Simulation summary

1. Ag3CuSe2 (Ibam): DFT (r2SCAN) atomic volume 20.4 A^3/atom
2. Sr2Y2Sn2S (I4/mmm): DFT (r2SCAN) atomic volume 32.7 A^3/atom
3. Fr2U2S5 (Cmce): r2SCAN+rVV10 atomic volume 28.2 A^3/atom
4. La5Ir2Zn5 (C2/m): DFT (r2SCAN) atomic volume 24.9 A^3/atom
5. Ti3GaAl2 (Cmmm): DFT (r2SCAN) atomic volume 15.8 A^3/atom
6. C15H13NO3 (P-1): r2SCAN+rVV10 atomic volume 9.0 A^3/atom
7. UZr4N5 (I4/m): DFT (r2SCAN) atomic volume 12.5 A^3/atom
8. Hf3ZrAs4 (P3m1): DFT (r2SCAN) atomic volume 19.9 A^3/atom
9. KSrVO4 (P212121): DFT (r2SCAN) atomic volume 15.4 A^3/atom; vs experiment: volume 15.72 Å³/atom (diffraction)
10. Zr2VGe2 (P4/mbm): DFT (r2SCAN) atomic volume 17.9 A^3/atom
11. Ca3CuGe3 (C2/m): DFT (r2SCAN) atomic volume 22.2 A^3/atom
12. AgBiF4 (I4_1/amd): DFT (r2SCAN) atomic volume 15.1 A^3/atom
13. CaYAgSe3 (P2_1/m): DFT (r2SCAN) atomic volume 25.0 A^3/atom
14. Sc4Sb2N (I4/mmm): DFT (r2SCAN) atomic volume 20.1 A^3/atom
15. Ba2Mg3AuSn4 (P-4m2): DFT (r2SCAN) atomic volume 28.3 A^3/atom
16. Sc2Au3Zn (P-3m1): DFT (r2SCAN) atomic volume 18.1 A^3/atom